{"formula": "WMoSe4", "sg": "P-6m2", "observed": "WMoSe4 (alloy, P63/mmc): smallest direct gap = 1.56 eV (optical absorption at room temperature)", "xc": "GW (G₀W₀@PBEsol)", "calculated smallest direct gap [eV]": 1.762}